DFT results

SevenNet-l3i5+D3(BJ) (machine-learned potential) run on CdAl2O4 (P21/m) finished: K0 = 134 GPa
MEAM (force field) run on FeCo2Ni2 (R3m) finished: mean atomic volume = 11 Å³ per atom
DFT (r2SCAN) run on WNi4 (I4/m), (110)-plane biaxial strain: -1.5% finished: mean atomic volume = 11 Å³ per atom [lab value: unstrained WNi4 (I4/m): volume 11.67 Å³/atom (diffraction)]
PET-OMat-S (machine-learned potential) run on TaFeNi2 (P4/mmm) finished: K0 = 195 GPa
WC run on Sc6TeSSe (Cm) (remark: doubtful: it includes the strain energy of another functional's geometry) finished: E_form = -1.1 eV/atom
r2SCAN+SOC run on Ta5V3N6 (C2/m) finished: E_form = -1.1 eV/atom
PBEsol+D3(BJ) run on Ba2PBr (R-3m) finished: minimum optical phonon frequency ω_min at the Γ point (imaginary modes negative) = 83.36 cm⁻¹
hybrid DFT (HSE06) run on K3Na2AuO2Te (P-4m2), (001)-plane biaxial strain: +1% finished: computed direct band gap = 2.852 eV, hole conductivity effective mass (directional harmonic mean) = 1.152 m_0, E(ε) − E(0) = 0.854 meV per atom, mean biaxial stress (tension positive) = 0.496 GPa